Simulation summary

FeMg2H6 [#225], temperature: 300
functional: r²SCAN
lattice thermal conductivity along the c axis at room temperature (BTE, r2SCAN): 7.50 W m-1 K-1

CdAsP [#33], temperature: 300
functional: r²SCAN+rVV10
lattice thermal conductivity along the c axis at room temperature (BTE, r2SCAN): 6.15 W m-1 K-1

InZn2PSe2 [#156], temperature: 300
functional: r²SCAN+rVV10
lattice thermal conductivity along the c axis at room temperature (BTE, r2SCAN): 12.50 W m-1 K-1

Th2SiH2S [#164], temperature: 300
functional: r²SCAN
lattice thermal conductivity along the c axis at room temperature (BTE, r2SCAN): 9.41 W m-1 K-1

half-Heusler NiHfSi, temperature: 300
functional: r²SCAN
lattice thermal conductivity along the c axis at room temperature (BTE, r2SCAN): 29.94 W m-1 K-1

α-PbO2-type SnO2 [Pbcn], temperature: 300
functional: r²SCAN
lattice thermal conductivity along the c axis at room temperature (BTE, r2SCAN): 31.28 W m-1 K-1
lab value: SnO2 (P42/mnm): thermal conductivity = 98 W/(m K) (along c, 300 K)

DyBO3 [#167], temperature: 300
functional: r²SCAN
lattice thermal conductivity along the c axis at room temperature (BTE, r2SCAN): 4.55 W m-1 K-1

InNaCs2Sb2 [#72], temperature: 300
functional: r²SCAN+rVV10
lattice thermal conductivity along the c axis at room temperature (BTE, r2SCAN): 1.71 W m-1 K-1